DFT results

BEEF-vdW run on PbTe4Y2 in C2/m, (001) surface, 13.6 Å slab finished: valence band maximum below the vacuum level = 5.6 eV
rVV10 run on OSSb2Se in C2/m, 2D form, N = 2 layers finished: valence band maximum below the vacuum level = 5.3 eV
PBE0@PBE run on alpha-GeS, 2D form, N = 4 layers finished: valence band maximum below the vacuum level = 5.5 eV [observed: GeS (orthorhombic (GeS-type, Pnma)): ionisation energy 5.7 eV (photoemission)]
DFT-r2SCAN run on half-Heusler ZrNiGe in F-43m, (110) surface, 4.1 Å film finished: valence band maximum below the vacuum level = 3.9 eV
DFT-PBEsol run on Cl4Cs2O2Pu in C2/m, (001) surface, 17.7 Å slab finished: valence band maximum below the vacuum level = 5.6 eV
rev-vdW-DF2 run on Al2GaN3 in Cc, (010) surface, 14.1 Å slab finished: valence band maximum below the vacuum level = 5.9 eV
HSE12 run on Sn2PtS6, neutral Sn-on-S antisite (next to 3 Sn) in a sheet, 27-atom cell (remark: doubtful) finished: valence band maximum below the vacuum level = 6.3 eV
DFT (LDA) run on In2O8SnTe in Cmmm, (010) surface, 10.5 Å slab finished: valence band maximum below the vacuum level = 7.6 eV
DFT-HSE06 run on Cl3HMn, 2D form finished: valence band maximum below the vacuum level = 7.4 eV
DFT-HSE06 run on NiO3Sn in R-3, (10-11) surface, 8.6 Å slab finished: valence band maximum below the vacuum level = 7.6 eV
DFT (LDA) run on In2GaP2As in I-4m2, (100) surface, 4.1 Å film finished: valence band maximum below the vacuum level = 5.2 eV
EV93 run on Cd3ZnS3Te in Cm, (010) surface, 10.3 Å film finished: valence band maximum below the vacuum level = 5.4 eV